DFT results

| compound | space group | system | functional | remark | calculated minimum direct energy gap [eV] | expt. |
|---|---|---|---|---|---|---|
| bertrandite Be4Si2O7(OH)2 | - | - | PBE+D3 | - | 6.18 | - |
| rock-salt NaCl | Fm-3m | on the r2SCAN structure | DD-RSH-CAM | - | 9.03 | band gap 8.8 eV (cubic) |
| GaF3 | R-3c | based on the r2SCAN crystal structure | LC-ωPBE | - | 13.63 | band gap 9.6 eV (rhombohedral) |
| rock-salt NdN | - | based on the r2SCAN crystal structure | B3LYP | 4f levels left out | 1.15 | - |
| rock-salt YbSe | Fm-3m | - | r2SCANh | - | 0.50 | - |
| β-AgI | P6_3mc | structure from r2SCAN with the rVV10 vdW correction | DD-r2SCANH with spin-orbit coupling | - | 2.98 | band gap 2.8 eV |
| layered perovskite La2Ti2O7 | P2_1 | - | PBE0 | - | 5.34 | optical gap 4.05 eV (from a Tauc plot, at an unstated temperature, by diffuse reflectance, on a powder) |
| PbVO3Cl | Pnma | - | r2SCAN+D4 | - | 2.54 | band gap 2.25 eV (powder, diffuse reflectance) |
| Aurivillius-phase SrBi2Nb2O9 | Cmc2_1 | based on the r2SCAN crystal structure | hybrid DFT (HSE06) | - | 3.64 | band gap 3.43 eV (orthorhombic) |
| Ag2PdO2 | Immm | based on the r2SCAN crystal structure | G₀W₀@r2SCAN | - | 1.70 | - |
| chalcopyrite ZnSiAs2 | - | - | hybrid DFT (HSE06) | - | 1.78 | smallest direct gap 2.12 eV (chalcopyrite, 300 K, A transition, pseudodirect material) |
| Ta3N5 | Cmcm | - | HSE06+D3 | - | 2.50 | - |